## Be₃SSeTe₂Zn (No. 8)
DFT-PBE results
static εr: 9

## MoN₂Ti (No. 164)
PET-OMAD-S (machine-learned potential) results
mean atomic volume: 10 Å^3/atom

## rock-salt BaSe (Fm-3m), (110) surface, 9.3 Å film
SCAN results
remark: doubtful: it includes the strain energy of another functional's geometry
surface energy γ: 0.7 J/m²

## α-germanium(II) selenide, two-dimensional crystal, 3-layer-thick film
DFT-HSE06 results
computed band-gap energy: 1.4 eV
measured: GeSe (Pnma): band gap = 1.26 eV (nanostructure, 4 layers, diffuse reflectance)

## SiC (carborundum) (No. 166), (112̄0) surface, 10.8 Å thick
rev-vdW-DF2 results
workfunction: 5.1 eV
measured: SiC (hexagonal, P63mc): work function = 4.4 eV (300 K)

## C₃GeSi₃Sn (No. 160)
DFT-PBEsol results
mean atomic volume: 14 Å^3/atom

## HfO₈Si₃ (No. 71)
DFT-r2SCAN results
average distance between Hf and its 6 nearest neighbours: 2.010 Å

## CNNbTi(112̄0) slab (No. 160), 6.2 Å thick
DFT-PBE results
surface energy γ: 2.8 J/m²

## L11 NiCu (R-3m), (11-20) surface, 6.2 Å film
DFT (LDA) results
workfunction: 4.8 eV

## NiAs-type MnSb (P63/mmc), (11-20) surface, 4.1 Å film
SevenNet-0 (machine-learned potential) results
surface energy γ: 0.7 J/m²

## ordered GaTe₀.₂₅Se₀.₇₅ (No. 156), Hᵢ⁰, 32-atom cell, μi = μi(pure element)
PET-OMat-S (machine-learned potential) results
remark: doubtful: it includes the strain energy of another functional's geometry
formation energy E_f: 1.3 eV

## MnCoNi (P3m1), (11-20) surface, 4.9 Å film
DFT-PBEsol results
remark: doubtful
mean density of states in a window of roughly ±0.2 eV centred on EF: 1.330 states/eV per atom
DOS spin polarization near EF: -35.88 %
largest atomic spin magnetic moment: 3.094 Bohr magnetons

## MnSb₄, (110) slab, around 8 Å in thickness
DFT-PBE results
workfunction: 4.5 eV

## BaMn₂P₂ (No. 139)
DFT-PBE results
mean atomic volume: 19 Å^3/atom
measured: volume = 21.29 Å³/atom (diffraction)

## rhombohedral bismuth triselenide, two-dimensional crystal, 2-layer-thick film
r2SCAN+D3(BJ) results
CBM effective mass: 0.12 m₀

## Ag₂CdLi, (110) slab, around 9 Å in thickness
rev-vdW-DF2 results
workfunction: 3.9 eV

## NiRuSi₂(001) slab (No. 4), 4.6 Å thick
DFT-PBEsol results
workfunction: 4.5 eV

## Br₂CuLi(100) slab (No. 31), 6.0 Å thick
PET-OMAD-S (machine-learned potential) results
surface energy γ: 0.1 J/m²

## HfN₃Zr₂ (No. 164)
MACE-MPA-0 (machine-learned potential) results
C44: 152.1 GPa
ν_VRH: 0.286
longitudinal sound velocity vl (polycrystalline): 6.824 km s⁻¹
speed of sound (shear waves, polycrystal): 3.738 km s⁻¹
Debye characteristic temperature from elastic data: 541.2 K

## MgZnSSe (P3m1), (11-20) surface, 8.1 Å film
DFT-PBE results
electron affinity χ: 3.6 eV

## ordered W₀.₆Mo₀.₄Si₂ (No. 12)
DFT-PBEsol results
mean density of states in a window of roughly ±0.4 eV centred on EF: 0.126 states/eV per atom

## nickeline (nickel monoarsenide) (No. 194), (112̄0) surface, 7.3 Å thick
DFT-r2SCAN results
workfunction: 5.1 eV

## AgIn, (100) slab, thickness: approx. 7 Å, indexing: ordered cell, substitution: Sn for outermost In
rev-vdW-DF2 results
remark: doubtful: this method may have relaxed the cell to another structure than the given one
workfunction: 4.1 eV

## ordered Ga₀.₅Al₀.₅Sb (No. 115), In(Ga), 1-in-8 replacement
DFT (LDA) results
a-axis lattice constant: 4.328 Å
c-axis lattice parameter: 6.117 Å
average distance from the dopant site to its 4 nearest neighbors: 2.771 Å
change in cell volume per atom: 1.222 %